{"formula": "BeZnS2", "sg": "P3m1", "case": "+3% uniaxial strain along [0001]", "xc": "GGA-PBEsol", "calculated band gap [eV]": 2.79}
{"formula": "trigonal B2NP", "sg": "P3m1, trigonal", "xc": "DFT-LDA", "lowest optical phonon at the zone centre (negative if imaginary) [cm⁻¹]": 271.3}
{"formula": "trigonal Pb2SSe", "sg": "P3m1, trigonal", "xc": "GGA-PBEsol", "electron effective mass [electron masses]": 0.28}
{"formula": "KYS2", "sg": "R-3m", "xc": "GGA-PBEsol", "shear modulus (Hill average) [GPa]": 30.25, "Young's modulus (Hill average) [GPa]": 74.81, "elastic constant C11 [GPa]": 97.19, "elastic constant C12 [GPa]": 26.08, "elastic constant C13 [GPa]": 26.00}
{"formula": "orthorhombic Si2CSn", "sg": "Fmm2, orthorhombic", "xc": "GGA-PBE", "lowest optical phonon at the zone centre (negative if imaginary) [cm⁻¹]": 138.0}
{"formula": "orthorhombic MgZnSSe", "sg": "Pmm2, orthorhombic", "case": "+0.8% isotropic strain within the (010) plane", "xc": "GGA-PBEsol", "longest distance from Se to its first shell of neighbours [Å]": 2.549, "strain normal to the (010) plane [%]": -0.668}
{"formula": "trigonal ZrSiC2", "sg": "P3m1, trigonal", "xc": "PBE0", "calculated smallest direct gap [eV]": 2.174}
{"formula": "fluorite-type PtAl2", "case": "under 4.5 GPa", "xc": "AM05", "calculated band gap [eV]": 0.00, "measured": "PtAl2 (Fm-3m) at ambient pressure: band gap = 0 eV (a metal, no gap)"}
{"formula": "tetragonal TiCd", "sg": "P4/nmm, tetragonal", "case": "+3% isotropic strain within the (001) plane", "xc": "vdW-DF-C09", "calculated band gap [eV]": 0.00}
{"formula": "trigonal W2Mo", "sg": "P-3m1, trigonal", "xc": "GGA-PBEsol", "phonon-limited resistivity at 300 K [μΩ cm]": 5.3}
{"formula": "BN", "sg": "F-43m", "case": "at 5 GPa", "xc": "non-SCC DFTB (tight binding)", "volume [Å³ per atom]": 6.2, "measured": "BN (F-43m) at ambient pressure: volume = 5.91 Å³/atom (diffraction)"}
{"formula": "hexagonal La2O3", "xc": "PET-OMAD-S (machine-learned potential)", "remark": "doubtful: it relaxed to a cell whose proportions differ from the given one's by over 8%", "lowest optical phonon at the zone centre (negative if imaginary) [cm⁻¹]": 116.3}
{"formula": "cubic Pd", "sg": "Fm-3m, cubic", "case": "-2% isotropic strain within the (001) plane", "xc": "GGA-PBEsol", "density of states within about 0.2 eV of the Fermi level [states/eV per atom]": 2.068, "mean Fermi velocity [10⁵ m/s]": 3.035, "Drude plasma energy (mean over directions) [eV]": 7.640, "Drude plasma energy (in the basal plane) [eV]": 7.682, "Drude plasma energy (along c) [eV]": 7.556, "resistivity times mean free path, ρλ (mean over directions) [10⁻¹⁶ Ω m²]": 3.905, "measured": "unstrained Pd (Fm-3m): plasma energy = 6.5 eV (crystalline, Drude fit), plasma energy = 5.46 eV (Drude fit by eye to infrared optical constants), plasma energy = 6.5 eV (crystalline, Drude range up to 0.16 eV, damping 0.16 eV, optical)"}
{"formula": "trigonal Zr2N2S", "sg": "P-3m1, trigonal", "case": "-1.5% isotropic strain within the (0001) plane", "xc": "GGA-PBEsol", "shear modulus (Hill average) [GPa]": 86.81, "Young's modulus (Hill average) [GPa]": 225.3, "elastic constant C11 [GPa]": 315.0, "elastic constant C12 [GPa]": 172.3, "elastic constant C13 [GPa]": 110.1}
{"formula": "A15 V3Sn", "xc": "r²SCAN", "formation energy [eV per atom]": -0.11, "measured": "formation enthalpy = -66.9 kJ/mol (cubic, 298 K)"}
{"formula": "rhombohedral AlH3", "sg": "R-3c, rhombohedral", "case": "+1.5% isotropic strain within the (0001) plane", "xc": "revPBE", "calculated smallest direct gap [eV]": 2.744, "measured": "unstrained AlH3 (R-3c): optical gap = 3.72 eV (powder, UV-vis diffuse reflectance absorption edge)"}